DFT results

Experiment gives ZrBaO3 (Pm-3m) an electronic permittivity of 4. Calculations on cubic perovskite ZrBaO3 with r2SCAN meta-GGA yield a high-frequency dielectric constant ε∞ of 4.48, a minimum optical vibrational frequency of 104 cm^-1, a top of the phonon spectrum at Γ with the LO–TO correction applied of 691 cm^-1, a greatest of the three principal refractive indices of 2.12 and a largest principal component of the Born dynamical charge on zirconium of 6.01 e.

With r2SCAN meta-GGA, we obtain for KCuP in P63/mmc a density of 3.28 g/cm³, an energy above the convex hull of competing phases of 92 meV/atom, a crystal binding energy relative to isolated atoms of 3.04 eV per atom and a D(EF) of 0.65 per eV per atom.

Experimentally, Pb2KBr5 (monoclinic, P21/c) has a refractive index of 2.247 (at 630 nm, greatest principal value). With r2SCAN, of the electrons alone, at long wavelengths, we obtain for Pb2KBr5 in I4/mcm an optical birefringence of 0.246 and a RI of 2.151.

Calculations on InTl3BrCl3 in R3m with r2SCAN+rVV10 yield a min. optical phonon freq. (Γ point) of 25 cm^-1, a top of the phonon spectrum at Γ with the LO–TO correction applied of 163 cm^-1 and a mean wavenumber of the polar vibrational modes of 29 cm^-1.

Calculations on BaSiTeO6 in P312 with r2SCAN, of the electrons alone, at long wavelengths yield a RI of 1.780 and an optical birefringence of 0.094.

Calculations on Ga2Se3 in R3m with r2SCAN meta-GGA yield a magnetic moment of 0.00 μ_B/atom.

Calculations on LiKO in Cmce with r2SCAN+rVV10 yield a magnetic moment of 0.00 μ_B/atom.

With DD-r2SCANH with spin-orbit coupling, we obtain for CuNaTe in P4/nmm a calculated bandgap energy of 1.87 eV.

Calculations on LiB2C2 in P-3m1 with r2SCAN+rVV10 yield an average volume per atom of 8.3 Å^3/atom.

Calculations on Sr2MgTeO6 in I4/m with HSE06 hybrid DFT yield a magnetic moment of 0.00 μ_B/atom.

With r2SCAN+rVV10, we obtain for InMg2LiTe3 in P3m1 a ΔHf of -0.82 eV per atom.

Calculations on KLiBeF4 in R3 with r2SCAN+rVV10 yield an average volume per atom of 13.7 Å^3/atom.

With r2SCAN meta-GGA, we obtain for Al2ZnAs4 in P21 a density of 4.29 g/cm³ and a crystal binding energy relative to isolated atoms of 3.29 eV per atom.

Calculations on CaNiSi in Pnma with r2SCAN+rVV10 yield a magnetic moment of 0.00 μ_B/atom.

With HSE06 hybrid DFT, we obtain for ScCaNaF6 in P3 a ΔHf of -3.80 eV per atom.

Calculations on VAuCu2Se4 in P-42m with r2SCAN meta-GGA yield an ε(0) of 8.7.

As measured, NdMnO3 (Pnma) has a volume of 11.95 Å³/atom (diffraction). Calculations on NdMnO3 in Pnma with r2SCAN meta-GGA yield an average volume per atom of 11.8 Å^3/atom.

Calculations on NbAs in P-6m2 with r2SCAN meta-GGA yield a phonon-limited resistivity at room temperature along the most conductive direction (r2SCAN) of 15.31 μΩ cm, a r2SCAN electrical resistivity anisotropy ratio (max/min) of 2.63, a phonon-limited resistivity at 77 K from the Ziman formula (r2SCAN) of 2.88 μΩ cm, a temperature coefficient of resistivity (TCR) due to electron-phonon scattering at room temperature, calculated with r2SCAN of 0.386 % per K, a r2SCAN Drude scattering time τ at room temperature of 48.6 fs and an intraband plasma energy at the r2SCAN level of 1.96 eV.

With HSE06 hybrid DFT, we obtain for La3B6O10H9 in Pm a ΔHf of -1.80 eV per atom.

As measured, LiSbO3 (Pnna) has a volume of 10.78 Å³/atom (diffraction). Calculations on LiSbO3 in R3c with HSE06 hybrid DFT yield an average volume per atom of 10.2 Å^3/atom.

When V2Zn3O8 (Cmce) is measured, the linear thermal expansion coefficient is 18.1 10⁻⁶/K (298 to 873 K, mean coefficient). Calculations on V2Zn3O8 in P21/c with a learned potential, quasi-harmonic to first order, on a structure that the potential relaxed and DFT didn't yield a mean linear thermal expansivity at room temperature calculated with a machine-learned force field (MLFF) of 14.0 ppm/K, an average coefficient of linear thermal expansion between 300 and 1000 K from a machine-learned interatomic potential of 15.1 ppm/K, a MLIP-predicted mode-averaged Gruneisen parameter at room temperature of 0.84 and a MLIP-predicted isochoric thermal pressure coefficient at room temperature of 2.08 MPa/K.

Calculations on LaH3 in P63cm with r2SCAN meta-GGA yield a magnetic moment of 0.00 μ_B/atom.

With HSE06 hybrid DFT, we obtain for Sb2O2BrCl in Pm a calculated direct gap Eg^dir of 3.12 eV.

With DFT-LDA, we obtain for AlNb2B3 in P6/mmm a ΔHf of -0.35 eV per atom.

Calculations on tetragonal MoGe2 with r2SCAN meta-GGA yield a phonon-limited resistivity at room temperature along the most conductive direction (r2SCAN) of 19.61 μΩ cm.

With HSE06 hybrid DFT, we obtain for SnGaCaH in P3m1 a calculated direct gap Eg^dir of 1.63 eV.

Calculations on Sr3Au4 in R-3 with DFT (PBEsol) yield a ΔHf of -0.69 eV per atom.

With r2SCAN meta-GGA, we obtain for LuMgPd2 in R-3m a ΔHf of -0.81 eV per atom.

Calculations on AlKSe2 in I4/mcm with r2SCAN meta-GGA yield an average volume per atom of 26.2 Å^3/atom.

With r2SCAN meta-GGA, we obtain for AlGaPt in F-43m (wavelength: 633, thickness: 10) a minimum ħω_p over polarizations of 8.34 eV, a median-to-maximum ratio of the plasma frequencies along the three principal axes of 1, a 633 nm reflectivity of 88 %, a plasmonic quality factor −ε1/ε2 at 633 nm of 3.46, a CIELAB lightness of 93 and a color coordinate a* of -8.

Calculations on Ge2As2Te5 in P-3m1 with r2SCAN+rVV10 yield a calculated Kane energy parameter of the lowest vertical band-to-band transition of 3.22 eV and a calculated energy of the absorption threshold above the fundamental gap of 0.16 eV.

With r2SCAN meta-GGA, we obtain for LaPdSiH in P4/nmm a magnetic moment of 0.00 μ_B/atom.